DFT results

Te replacing Sb (Te(Sb)) (site 6 of 7) in In5Ga2Sb7 (space group No. 160) (4.76% Te) was studied in DFT-PBEsol, where its length of lattice vector a equals 4.542 Å, its lattice constant c equals 78.15 Å, its mean dopant–neighbour distance over the 4 closest atoms equals 2.913 Å and its volume change per atom equals 0.820 %.
Cs2CdF4 (space group No. 139) was studied in DFT-PBE, where its length of lattice vector a equals 4.573 Å, its lattice constant c equals 14.88 Å, its ρ_calc equals 4.849 g cm⁻³, its avg. NN distance rNN equals 2.476 Å and its minimum nearest-neighbour distance equals 2.234 Å.
Within DFT-PBEsol, Au on a lattice site (Au(Ru)) in hcp Ru (6.25% Au) is found to have a length of lattice vector a of 2.702 Å, a lattice constant c of 4.278 Å, a mean dopant–neighbour distance over the 12 closest atoms of 2.713 Å and a volume change per atom of 1.511 %.
Bi substituting for Te in Hf2S2SeTe (space group P3m1) (1 in 4) was studied in r²SCAN+D3(BJ), where its length of lattice vector a equals 3.709 Å, its lattice constant c equals 12.58 Å, its mean dopant–neighbour distance over the 3 closest atoms equals 3.053 Å and its volume change per atom equals -0.399 %.
Within DFT-PBE, Sc replacing Ti (Sc(Ti)) in Ti2CGe MAX phase (space group No. 194) (1 in 16) is found to have a length of lattice vector a of 3.107 Å, a lattice constant c of 13.04 Å, a mean dopant–neighbour distance over the 3 closest atoms of 2.234 Å and a volume change per atom of 1.307 %.
Within DFT-PBE, 4H-Ge is found to have a length of lattice vector a of 4.073 Å and a lattice constant c of 13.34 Å. When it is measured, a = 3.99, c = 13.107 Å (4-layer polytype, powder X-ray diffraction refinement).
A two-dimensional structure of BiSbSeTe2 was studied in DFT (r2SCAN), where its length of lattice vector a equals 4.260 Å, its b equals 7.398 Å, its avg. NN distance rNN equals 3.004 Å, its separation of the outermost nuclei along the surface normal equals 7.185 Å and its average distance d_avg from Se to the 6 nearest atoms equals 3.070 Å.
Within DFT (r2SCAN), In replacing Ge (In(Ge)) (site 3 of 5) in Ge5Si (space group No. 164) (10% In) is found to have a length of lattice vector a of 3.971 Å, a lattice constant c of 20.26 Å, a mean dopant–neighbour distance over the 4 closest atoms of 2.634 Å and a volume change per atom of 3.503 %.